At the r²SCAN level, neutral N_i in Nb8Pd [#139] (27-atom cell) shows a largest shift of a host atom of 0.429 Å.
According to optB86b-vdW, the (110) surface of Co2GeZn [#123] (8.0 Å film) has a work function of 4.95 eV.
As measured, bulk Cu2CdGeS4 (orthorhombic, Pmn21) has a band gap of 2.05 eV. At the HSE level, the (100) surface of stannite copper cadmium germanium sulfide (10.9 Å film) shows a calculated smallest direct gap of 1.742 eV.
According to GGA-PBEsol, the (001) surface of ordered Ge0.2Si0.8 [#141] (20.5 Å film, hydrogen-capped) has a calculated smallest direct gap of 0.596 eV.
At the MEAM (force field) level, CoNi2 [#141] shows an elastic constant C44 of 121.0 GPa, a Poisson's ratio (Hill average) of 0.298, a longitudinal speed of sound in a polycrystal of 6.011 km/s, a transverse speed of sound in a polycrystal of 3.227 km/s and an elastic Debye temperature of 482.3 K.
According to r²SCAN, Ga_C in potassium silver carbonate (KAgCO3) [#73] (1 in 4) has a substitution energy of 2.58 eV.
According to r²SCAN, the (100) surface of MnGa3 [P42/mnm] (15.4 Å film) (remark: doubtful) has a surface energy of 1.39 J/m2.
At the DFT-LDA level, neutral Vac_Ta (site 2 of 2) in NbS8Ta2W [#25] (24-atom cell) shows a density of states within about 0.4 eV of the Fermi level of 0.509 states/eV per atom.
According to SG4, the (101) surface of ScW [P4/nmm] (11.8 Å film) has a density of states within about 0.2 eV of the Fermi level of 1.243 states/eV per atom.
According to GAM, the (0001) surface of MnPt3 [#194] (6.7 Å film) (remark: doubtful) has a spin polarisation near the Fermi level of -8.48 %.
At the HSE level, the (11-20) surface of KS2Sc [#166] (7.6 Å film) shows a calculated smallest direct gap of 3.260 eV.
At the DFT-LDA level, La2TaNbO8 [P2] shows a calculated widest gap near the Fermi level of 3.456 eV and a calculated gap between filled and empty levels of 3.456 eV.
At the r²SCAN level, neutral Cu_i in CdSe4Sn3 [#166] (32-atom cell) shows a largest shift of a host atom of 0.316 Å.
In experiments on Pd3Sn (Pm-3m), the volume is 15.61 Å³/atom (diffraction). At the SevenNet-l3i5 (machine-learned potential) level, Pd3Sn [I4/mmm] shows a volume of 16.5 Å³/atom.
At the GGA-PBEsol level, Al3Ga2N4P [#119] shows an elastic constant C33 of 194.7 GPa, an elastic constant C44 of 115.2 GPa, a Poisson's ratio (Hill average) of 0.276 and a Vickers hardness (empirical estimate) of 12.97 GPa.
According to HSE, Cd2OSe [#122] has a calculated band gap of 0.83 eV.
At the HSE level, Y4CuIn [P21/m] (remark: doubtful: it includes the strain energy of another functional's geometry) shows a formation energy of -0.31 eV/atom.
According to GGA-PBEsol, Fe substituting for Sn in Sc2TiSnN [P4/mmm] (12.5% Fe) has a density of states within about 0.4 eV of the Fermi level of 0.752 states/eV per atom, a spin polarisation near the Fermi level of 2.68 % and a largest spin moment on one atom of 1.985 μB.
At the GGA-PBEsol level, ordered AgFeRh4Al1.5Ga0.5 [#139] shows a formation energy of -0.42 eV/atom.
According to GGA-PBEsol, As2CaCu2F2Pb [#74] has a formation energy of -1.29 eV/atom.
At the TM level, BiSc3Te2 [#139] shows a density of states within about 0.2 eV of the Fermi level of 0.624 states/eV per atom.
According to r²SCAN+SOC, neutral Vac_Cu (next to 4 Al, 7 Cu and 3 Ru) in Al3Cu7Ru2 [#156] (36-atom cell, from the pure elements) has a formation energy of 0.45 eV.
At the PET-OMat-S (machine-learned potential) level, AuPd3Zn4 [#123] shows a shear modulus (Hill average) of 35.39 GPa, a Young's modulus (Hill average) of 97.26 GPa, an elastic constant C11 of 171.1 GPa, an elastic constant C12 of 98.21 GPa, an elastic constant C13 of 119.8 GPa and an elastic constant C33 of 141.3 GPa.
At the HSE level, the (110) surface of CN4Nb4Ta [#107] (4.4 Å film) (remark: doubtful: the k-mesh, or the interpolation on it, may be too coarse) shows a work function of 2.82 eV.
According to MACE-MPA-0 (machine-learned potential), Ga3MgPt [#107] (remark: without LO-TO splitting) has a highest zone-center phonon frequency of 227 cm-1.
According to GGA-PBEsol, neutral Vac_Mo in AlMoRh2 [#123] (32-atom cell) has a density of states within about 0.4 eV of the Fermi level of 0.527 states/eV per atom.
At the r²SCAN level, the (100) surface of CaNi2O5 [#59] (8.9 Å film) shows a mean distance to the nearest neighbour of 1.753 Å, a distance between the film's outermost nuclei of 7.977 Å and a shortest distance between two atoms of 1.395 Å.
At the PBEsol+DMFT level, the (110) surface of CoMn2V [#225] (6.0 Å film) shows a largest lasting moment of a d shell in the paramagnet of 3.092 μB and a largest instantaneous moment of a d shell of 3.384 μB.
At the GGA-PBEsol level, C4NbSiTi2 [#156] (remark: without LO-TO splitting) shows a highest zone-center phonon frequency of 698 cm-1.
According to HSE06+D3(BJ), a sheet of Hf2PSe2 [R-3m] (2 layers) (remark: doubtful) has a work function of 5.19 eV.
At the optB88-vdW level, the (110) surface of Ti2W [#139] (11.3 Å film) shows a work function of 4.71 eV.
According to r²SCAN, Co2Fe3Ni [#99] has a net magnetic moment of 2.06 μB/atom.